Computed values

Compound & Space group & Case & Method & Remark & Result & expt. \\
\hline
r-TiAl₂ & - & (001) face, 12.0 Å film & LDA & - & work function 4.48 eV & - \\
HfZrS₂Se₂ & C2/m, No. 12 & - & HSE06@PBE & doubtful: the step to a band edge, which was taken from another method's bands, may not hold here & calculated band gap 1.04 eV & - \\
CrB-type CaSi & Cmcm, No. 63 & silicon-site gallium, 25% Ga & SCAN & - & density of states within about 0.4 eV of the Fermi level 0.288 states/eV per atom & - \\
ordered Hf₀.₅Ti₀.₅O₂ & I4̄m2, No. 119 & (100) face, 7.7 Å film & LDA & - & mean distance to the nearest neighbour 1.887 Å; distance between the film's outermost nuclei 6.550 Å; shortest distance between two atoms 1.748 Å & - \\
WS2 & P63/mmc & sheet, 2 layers & GGA-PBEsol & - & electron affinity 3.95 eV & WS2 (R3m): electron affinity = 3.62 eV (film, 1 layer, inverse photoemission with UPS) \\
BiSbTe₃ & C2/m, No. 12 & nanosheet, 1 layer & PET-OMat-S+D3(BJ) (machine-learned potential) & - & cleavage energy 0.39 J/m2 & - \\
intermetallic Fe₃Ni₂ & Immm, No. 71 & (001) face, 6.6 Å film & LDA & - & density of states within about 0.2 eV of the Fermi level 1.186 states/eV per atom; spin polarisation near the Fermi level -41.81 %; largest spin moment on one atom 2.461 μB & - \\
indium scandium nitride (InSc₂N₃) & P3m1, No. 156 & (112̄0) face, 3.4 Å film & LDA & - & ionization energy 4.35 eV & - \\
gold oxide (AuO₂) & - & (001) slab, about 7 Å thick, with Ag for the outermost Au & GGA-PBEsol & - & mean distance to the nearest neighbour 2.076 Å; height between the outermost atoms 5.654 Å; distance from a replaced site to the nearest atom of the rest of the film 2.111 Å & - \\
CdHgSTe & R3m, No. 160 & (112̄0) face, 6.6 Å film & GGA-PBEsol & - & calculated band gap 1.02 eV & - \\
potassium aluminum fluoride (KAlF₄) & I4̄m2, No. 119 & (100) face, 14.6 Å film & LDA & doubtful: it includes the strain energy of another functional's geometry & surface energy 0.24 J/m2 & - \\
strontium palladium zinc silicide (SrPdZnSi₂) & I4̄m2, No. 119 & (100) face, 8.5 Å film & LDA & - & work function 4.04 eV & - \\
intermetallic RhAl₃ & P4/mmm, No. 123 & (110) face, 4.0 Å film & r²SCAN & - & density of states within about 0.2 eV of the Fermi level 0.504 states/eV per atom & - \\
ZnGeN2 & P3m1 & (11-20) surface, 9.5 Å film & GGA-PBEsol & - & ionization energy 5.11 eV & - \\
CoNi3O6 & R3 & - & GGA-PBEsol & doubtful: it includes the strain energy of another functional's geometry & formation energy -0.95 eV/atom & - \\
Li2ZnSi3 & P3m1 & (11-20) surface, 8.1 Å film & GGA-PBE & - & work function 4.07 eV & - \\
ordered W₀.₅Mo₀.₅Si₂ & C2/m, No. 12 & (110) face, 8.9 Å film & GGA-PBE & - & density of states within about 0.2 eV of the Fermi level 0.474 states/eV per atom & - \\
Ni₂AsBi & P6̄m2, No. 187 & - & PBE+rVV10L & - & density of states within about 0.2 eV of the Fermi level 0.604 states/eV per atom; mean Fermi velocity 5.622 10⁵ m/s & - \\
ordered SnS₁.₇₅Se₀.₂₅ & R3m, No. 160 & sulfur-site arsenic (site 2 of 3), 14.3% As & LDA & doubtful & net spin moment of the cell 0.001 μB; largest spin moment on one atom 0.000 μB & - \\
lithium niobium oxide (LiNbO₃) & - & (0001) slab, about 9 Å thick & HSE06@PBE & - & calculated smallest direct gap 6.025 eV & - \\
PbSb2O6-type CaSb₂O₆ & - & (112̄0) face, 10.5 Å film & revTPSS & - & ionization energy 7.22 eV & - \\
GaAl₂B₃N₆ & Cm, No. 8 & - & HSE06@PBE & - & calculated widest gap near the Fermi level 2.865 eV; calculated gap between filled and empty levels 2.865 eV & - \\
ordered Ga₀.₆Al₀.₄P & R3m, No. 160 & (112̄0) face, 7.8 Å film & GGA-PBE & - & ionization energy 5.55 eV & - \\
4H-SnS2 & P63mc & sheet, 1 layer & HSE06@PBE & - & calculated smallest direct gap 2.667 eV & bulk SnS2 (CdI2 type, P-3m1): smallest direct gap = 2.88 eV (single crystal, forbidden direct transitions, optical absorption) \\